First-principles data

Task: estimate the B3LYP result for Eu2O2(SO4) (C2/c).
Answer: formation energy -2.48 eV per atom

Q: What does DFT-HSE06 give for full-Heusler GaHfPd2?
A: The formation energy is -0.85 eV per atom.

Q: What does DFT-PBE give for Rh2Si (Pnma)?
A: The formation energy is -0.72 eV per atom.

Q: What does DFT-r2SCAN give for YCu (Pm-3m)?
A: The formation energy is -0.23 eV per atom.
As measured, it has a formation enthalpy of -39 kJ/mol, or -0.2 eV/atom.

Task: estimate the rVV10 result for CaMgSi (Pnma).
Answer: formation energy -0.42 eV per atom

Q: What does PET-OMat (a learned potential that was trained on PBE), at its own relaxed structure and not DFT's give for AuHf (P4/nmm)?
A: The formation energy is -0.58 eV per atom.

Task: estimate the r²SCAN+D3 result for D03 Fe3Ga (Fm-3m).
Answer: formation energy -0.08 eV per atom

Q: What does revPBE+D3 give for AlC3Ta4 MAX phase?
A: The formation energy is -0.64 eV per atom.